Calculated properties

Pd (space group Fm-3m) by GGA-PBE => stiffness matrix element C44 63.80 GPa, Hill-averaged Poisson ratio 0.384, longitudinal sound velocity v<sub>l</sub> (polycrystalline) 4.413 km/s, polycrystalline shear wave velocity 1.915 km/s, θ<sub>D</sub> from elastic constants 259.3 K; vs expt.: C44 = 71.7 GPa (single crystal, 300 K, adiabatic), Poisson's ratio = 0.39 (polycrystal, 295 K), longitudinal speed of sound = 4540 m/s (fcc, 293 K), transverse speed of sound = 1900 m/s (fcc), Debye temperature = 275 K (fcc, calorimetric, approximate)